DFT results

Crystal; Symmetry; Case; Theory; Remark; Result; measured
C12H20CoN2O12; C2/m; at a pressure of 2 GPa; rVV10; -; "maximum first-shell C–neighbour separation r_max 1.500 angstrom; (V − V0)/V0 -7.867 %"; -
F6LiNaSn; P312; -; DFT-r2SCAN; -; "volumetric mass density 4.062 g/cm^3; avg. NN distance rNN 2.019 angstrom; a-axis length 5.154 angstrom; lattice constant c 4.667 angstrom; avg. NN distance at the Sn site (6 neighbors) 1.987 angstrom"; -
MnPd; P4/mmm; -; PBEsol+DMFT; not the ground state; "max. long-lived d moment (PM state) 3.935 Bohr magnetons; maximum instantaneous local moment of a d shell 4.021 Bohr magnetons"; -
Al2Co3Ti; P4/mmm; -; DFT-PBEsol; -; "elastic stiffness constant C13 136.9 GPa; elastic stiffness constant C33 304.3 GPa; elastic stiffness constant C44 113.7 GPa; highest spin moment of any atom 0.368 Bohr magnetons; magneto-crystalline anisotropy energy per atom (positive values indicate an easy axis) 0.000 meV/atom; MAE density (easy axis if positive) 0.001 MJ/m³"; -
ordered Ba0.5Sr0.5AgAuSnSe4; P2; (001) plane strained biaxially by -2%; PET-MAD-S 1.6 (machine-learned potential); -; "elastic strain energy 3.174 meV/atom; avg. in-plane stress (+ = tension) -0.888 GPa"; -
WPd3Cu2; P4/mmm; -; r2SCAN+SOC; -; cell volume per atom 13.8 Å^3/atom; -
Lu2Pd5PtSi; Cm; -; DFT-r2SCAN; -; avg. NN distance at the Lu site (15 neighbors) 3.136 angstrom; -
CuFeP2; P21/m; -; PBEsol+DMFT; -; theoretical E_gap 0.00 eV; -
CdI2-type silicon(IV) sulfide; -; -; PET-MAD-S 1.6+D3(BJ) (machine-learned potential); -; cell volume per atom 17.9 Å^3/atom; SiS2 (I-42d): volume = 21.34 Å³/atom (diffraction)
Cu2HgS4Si; I-42m; at a pressure of 8 GPa; DFT-HSE06; -; "theoretical direct band gap 1.897 eV; hole effective mass (harmonic mean over directions) 0.533 m₀"; -
SrTaO2; C2/m; on the lattice of CaTaO2; DFT-r2SCAN; -; density of electronic states g(E) within roughly 0.2 eV on either side of the Fermi level 0.354 states/eV per atom; -
Al2GaZr; I4/mmm; -; DFT-r2SCAN; -; "density of electronic states g(E) within roughly 0.2 eV on either side of the Fermi level 0.287 states/eV per atom; average Fermi velocity 7.255 10⁵ m/s"; -
C12H24N2Se2; P-1; -; optB86b-vdW; doubtful: it includes the strain energy of another functional's geometry; ΔEf -0.11 eV atom⁻¹; -
antimony selenide bromide; P63mc; -; r2SCAN+D3(BJ); -; ΔEf -0.55 eV atom⁻¹; -
Pt2Si3; P63/mmc; -; DFT-PBEsol; doubtful: two programs disagree under PBEsol; optical constant n at 193 nm 2.117; -
ordered Hg0.2Zn0.8S0.4Se0.6; R3m; -; Stillinger-Weber (force field); -; cell volume per atom 22.6 Å^3/atom; -
PrNiSi; P4/nmm; -; r2SCAN-L; 4f moments left out; magnetization M 0.09 μB per atom; -
Al4In2TbY; P4/mmm; -; DFT-r2SCAN; without LO-TO splitting; top zone-centre optical mode 270 cm^-1; -
C2LiSe2; C2/m; -; DFT-PBEsol; -; lowest zone-center optical phonon frequency (negative if imaginary) 27.10 cm^-1; -
AlPt7; Fm-3m; +1% [111] uniaxial strain; DFT-r2SCAN; doubtful: the average over energy may be far from the value at the Fermi level itself, and can even change the other way; density of electronic states g(E) within roughly 0.2 eV on either side of the Fermi level 1.025 states/eV per atom; -
carbon diselenide; Cmce; -; rev-vdW-DF2; -; cell volume per atom 28.1 Å^3/atom; -
Bi5InSr2; Cmmm; -; HISS; doubtful: it relaxed to a cell whose proportions differ from the given one's by over 8%; theoretical E_gap 0.00 eV; -
75R-carborundum; R3m; -; DFT-r2SCAN; -; cell volume per atom 10.3 Å^3/atom; volume = 10.34 Å³/atom (diffraction)
FeHf2P2Pd; P-4m2; -; MS1; -; average electron effective mass 0.35 m₀; -